LiRuIn2 (Fm-3m): theory against experiment

Volume
- calculated, a learned potential, on a structure that the potential relaxed and DFT didn't, by a learned potential, on a structure that it relaxed and DFT didn't: 16.62 Å³/atom
- expt.: 16.69 Å³/atom (diffraction)